DFT results

Task: estimate the HSE06 with spin-orbit coupling where it matters, at 300 K result for HfSn2S4 (Pnma) (carriers: electrons).
Answer: n-type DOS effective mass md* at the HSE06 level 2.49 m_e

Q: What does r2SCAN give for La2AlI3 (P-6m2)?
A: The second-largest principal plasma energy ħω_p as a fraction of the largest is 1, the solar absorptance αs (flat surface) is 74 %, the light transmittance τv of a layer of thickness 200 nm under daylight illumination is 2 %, the negative of the ratio of the real to the imaginary part of the permittivity at 555 nm is 0.00, the reflectivity R(λ = 555 nm) is 20 % and the polarization contrast in reflectance at 555 nm is 2 points.

Measurements on BiTeCl (P63mc) find a band gap of 0.7 eV (polar hexagonal layered, optical spectroscopy).
Q: What does HSE06 give for BiTeCl (P63mc)?
A: The computed bandgap is 1.81 eV.

When MoS2 (R3m) is measured, the bulk modulus is 49 GPa (3-layer polytype, powder, 300 K, synchrotron X-ray diffraction).
Task: estimate the r2SCAN+D4 result for 3R-MoS2 (No. 160).
Answer: compression modulus 55 GPa

Task: estimate the r2SCAN+rVV10 result for orthorhombic K3TeSe2Cl (No. 38).
Answer: net magnetic moment μ 0.00 μB per atom

As measured, MgS (Fm-3m) has a volume of 17.61 Å³/atom (diffraction).
Q: What does r2SCAN+rVV10 give for rock-salt MgS?
A: The average volume per atom is 17.5 A^3/atom.

Task: estimate the r2SCAN result for ScGaTi2Sn2Nb2O16 (P2).
Answer: E_f -2.73 eV/atom

Task: estimate the r2SCAN+U result for Ni2Cr2Ge2O9 (P-3c1).
Answer: ρ 5.84 g/cc

Q: What does r2SCAN+rVV10 give for K2CdZnP2 (Pmma)?
A: The compression modulus is 39 GPa.

Task: estimate the r2SCAN result for hexagonal Nb2B2C (No. 187).
Answer: modulus of rigidity 193 GPa and elastic modulus 477 GPa

When RuO2 (tetragonal, P42/mnm) is measured, the work function is 5.2 eV.
Task: estimate the r2SCAN result for tetragonal RuO2(100) (No. 136).
Answer: vacuum work function 5.93 eV

Q: What does r2SCAN give for tetragonal MgCo2O4 (No. 91)?
A: The average volume per atom is 9.7 A^3/atom.

Q: What does r2SCAN+rVV10 give for rhombohedral Ba4Bi2CdZnO12 (No. 166)?
A: The net magnetic moment μ is 0.00 μB per atom.

Q: What does r2SCAN give for 4H-AlN(20-21) (No. 186) (remark: may be polar)?
A: The surface energy γ is 3.11 J/m^2.

Task: estimate the r2SCAN result for rhombohedral La9Al5S21 (No. 146).
Answer: modulus of rigidity 29 GPa and elastic modulus 75 GPa

Q: What does r2SCAN give for CuB4S5 (C2/m)?
A: The E_f is -0.39 eV/atom.